Calculated properties

crystal	space group	case	method	remark	result	lab value
NbMo₇C₄	P3m1, trigonal	-	r²SCAN	-	density of states within about 0.4 eV of the Fermi level 0.436 states/eV per atom; highest zone-centre vibration of the computed cell 662.5 cm⁻¹; energy of mixing from Mo2C and Nb2C in the P-3m1 structure -18.05 meV/atom	-
Ni₄BiP₃Te₄	P3m1, trigonal	-	revTPSS	-	density of states within about 0.4 eV of the Fermi level 0.482 states/eV per atom	-
Ru3RhSn8	P422	+2% biaxial strain in the (100) plane	r²SCAN	-	density of states within about 0.4 eV of the Fermi level 0.533 states/eV per atom; energy relative to the unstrained cell 11.22 meV/atom; mean in-plane stress, positive in tension 4.365 GPa	-
Zr₂HfNbSe₈	C2/m, monoclinic	+2% biaxial strain parallel to (100)	HSE	-	density of states within about 0.4 eV of the Fermi level 0.307 states/eV per atom	-
Cu₂CdSnSeSTe₂	Cm, monoclinic	-	r²SCAN	-	density of states within about 0.4 eV of the Fermi level 0.106 states/eV per atom; highest zone-centre vibration of the computed cell 289.6 cm⁻¹; energy of mixing from Cu2CdSnSe2Te2 and Cu2CdSnS2Te2 in the Fmm2 structure -1.725 meV/atom	-
Co₄Ir₂Ni₃	C2/m, monoclinic	-	vdW-DF2	-	density of states within about 0.4 eV of the Fermi level 1.604 states/eV per atom; spin polarisation near the Fermi level -30.92 %; largest spin moment on one atom 1.642 μB; energy of mixing from Ir2Ni and Co2Ni in the P-3m1 structure 20.91 meV/atom	-
cubic perovskite SrFeO3	Pm-3m	-	r2SCAN+SOC	-	density of states within about 0.4 eV of the Fermi level 0.171 states/eV per atom; largest spin moment on one atom 3.369 μB; largest orbital moment on one atom, in size 0.014 μB	ordered moment 2.96 μB (for Fe, at 2 K, by neutron diffraction, on a single crystal)
ZrAgZn	P6̄m2, hexagonal	-	optB88-vdW	-	density of states within about 0.4 eV of the Fermi level 0.560 states/eV per atom	-
AgCuSb	F-43m	-	PBEsol+D3(BJ)	-	density of states within about 0.4 eV of the Fermi level 0.372 states/eV per atom	-
Zr₆MnFe₂Rh₃	Cmmm, orthorhombic	-	r²SCAN	-	density of states within about 0.4 eV of the Fermi level 0.615 states/eV per atom; spin polarisation near the Fermi level 16.48 %; highest zone-centre vibration of the computed cell 248.9 cm⁻¹; largest spin moment on one atom 1.692 μB; energy of mixing from Zr2MnRh and Zr2FeRh in the P4/mmm structure 10.77 meV/atom	-
LaAuAl	Imm2, orthorhombic	-	LAK	-	density of states within about 0.4 eV of the Fermi level 0.532 states/eV per atom	-
Ti₃Mo₃C₄N₂	P4mm, tetragonal	-	GGA-PBEsol	-	density of states within about 0.4 eV of the Fermi level 0.471 states/eV per atom; shear modulus (Hill average) 189.9 GPa; Young's modulus (Hill average) 475.3 GPa; elastic constant C11 568.6 GPa; elastic constant C12 265.3 GPa; elastic constant C13 129.4 GPa	-
MoCo₅RhGa	Pmmm, orthorhombic	-	r²SCAN	doubtful	density of states within about 0.4 eV of the Fermi level 0.940 states/eV per atom; spin polarisation near the Fermi level -45.99 %; highest zone-centre vibration of the computed cell 261.9 cm⁻¹; largest spin moment on one atom 1.454 μB	-
LaRu₂Si₂N	I4/mmm, tetragonal	-	HSE	-	density of states within about 0.4 eV of the Fermi level 0.179 states/eV per atom	-
Hf₂SnBiSb₂	Cm, monoclinic	-	r²SCAN	-	density of states within about 0.4 eV of the Fermi level 0.354 states/eV per atom; highest zone-centre vibration of the computed cell 199.6 cm⁻¹; energy of mixing from Hf2SnSb3 and Hf2SnBi3 in the P-4m2 structure 14.90 meV/atom	-
Sc4Ta4Sn3Ge	I4mm	-	AM05	-	density of states within about 0.4 eV of the Fermi level 0.748 states/eV per atom	-
CaAuLi	Cm, monoclinic	-	HSE	-	density of states within about 0.4 eV of the Fermi level 0.400 states/eV per atom	-
LaCo₂Si₂	Fmmm, orthorhombic	-	r²SCAN	-	density of states within about 0.4 eV of the Fermi level 0.670 states/eV per atom; highest zone-centre vibration of the computed cell 384.7 cm⁻¹	-
Co₃RhAs₄	Pm, monoclinic	-	GGA-PBEsol	-	density of states within about 0.4 eV of the Fermi level 0.550 states/eV per atom; shear modulus (Hill average) 81.53 GPa; Young's modulus (Hill average) 212.4 GPa; highest zone-centre vibration of the computed cell 302.0 cm⁻¹; energy of mixing from RhAs and CoAs in the Pnma structure 16.97 meV/atom; Poisson's ratio (Hill average) 0.302	-
Ni₅AuSn₆	R3̄, rhombohedral	-2.25% biaxial strain parallel to (0001)	HSE	-	density of states within about 0.4 eV of the Fermi level 0.350 states/eV per atom; energy relative to the unstrained cell 5.991 meV/atom; mean in-plane stress, positive in tension -1.690 GPa	-
Y₃LuSb₂Te₂	Cm, monoclinic	-	optB88-vdW	-	density of states within about 0.4 eV of the Fermi level 0.418 states/eV per atom	-
TiAlAg₂	Cmcm, orthorhombic	-	GGA-PBEsol	-	density of states within about 0.4 eV of the Fermi level 0.731 states/eV per atom; highest zone-centre vibration of the computed cell 284.3 cm⁻¹	-
Sc₆SnSiO₂	Fm3̄m, cubic	-	WC	-	density of states within about 0.4 eV of the Fermi level 0.903 states/eV per atom; shear modulus (Hill average) 43.65 GPa; Young's modulus (Hill average) 116.0 GPa; highest zone-centre vibration of the computed cell 496.5 cm⁻¹; energy of mixing from Sc3SnO and Sc3SiO in the Pm-3m structure 11.29 meV/atom; Poisson's ratio (Hill average) 0.329	-
Ca₄Mn₄Sn₃Ge	I4mm, tetragonal	using the Sr₄Mn₄Sn₃Ge cell parameters	GGA-PBEsol	-	density of states within about 0.4 eV of the Fermi level 0.768 states/eV per atom; spin polarisation near the Fermi level -16.27 %; largest spin moment on one atom 3.516 μB	-
LiCo₂Ge	I4/mmm, tetragonal	-	HSE	-	density of states within about 0.4 eV of the Fermi level 0.260 states/eV per atom	-
MnCuPtAu	Pmmm, orthorhombic	using the MnIrPtAu cell parameters	r²SCAN	-	density of states within about 0.4 eV of the Fermi level 0.267 states/eV per atom; highest zone-centre vibration of the computed cell 213.3 cm⁻¹; largest spin moment on one atom 4.320 μB	-
La₂SnSi₃Sb₂	Fmmm, orthorhombic	-	HSE	-	density of states within about 0.4 eV of the Fermi level 0.501 states/eV per atom; shear modulus (Hill average) 30.32 GPa; Young's modulus (Hill average) 79.04 GPa; highest zone-centre vibration of the computed cell 218.1 cm⁻¹; Poisson's ratio (Hill average) 0.303; longitudinal speed of sound in a polycrystal 4.125 km/s	-
Zr₄VCr₃Ge₄	C2/m, monoclinic	-	r²SCAN	doubtful: the cells may be in different spin or electronic states, so their differences needn't come from the stated change	density of states within about 0.4 eV of the Fermi level 0.482 states/eV per atom; highest zone-centre vibration of the computed cell 283.2 cm⁻¹	-
MgYAu₂	P4/mmm, tetragonal	-	HSE	-	density of states within about 0.4 eV of the Fermi level 0.414 states/eV per atom	-
Ta₄Mo₃Pt	Pmmm, orthorhombic	-	HSE	-	density of states within about 0.4 eV of the Fermi level 0.442 states/eV per atom; highest zone-centre vibration of the computed cell 261.2 cm⁻¹	-
W₂Ga	Fmmm, orthorhombic	-	DFT-LDA	doubtful: the average over energy may be far from the value at the Fermi level itself, and can even change the other way	density of states within about 0.4 eV of the Fermi level 0.664 states/eV per atom	-
ZrTi5Zn2In4	I4mm	-	GGA-PBEsol	-	density of states within about 0.4 eV of the Fermi level 0.900 states/eV per atom; shear modulus (Hill average) 57.11 GPa; Young's modulus (Hill average) 146.4 GPa; highest zone-centre vibration of the computed cell 262.5 cm⁻¹; energy of mixing from Zr3ZnIn2 and Ti3ZnIn2 in the P4/mmm structure 5.532 meV/atom; Poisson's ratio (Hill average) 0.281	-